Crystal, Space group, Method, Theoretical smallest direct gap [eV], measured
wurtzite CdTe, P63mc, LDA, 0.672, "CdTe (P63mc): band gap = 1.47 eV (film, UV-Vis absorption)"
ScBi₂GaO₆, R-3, mBJ, 3.685, -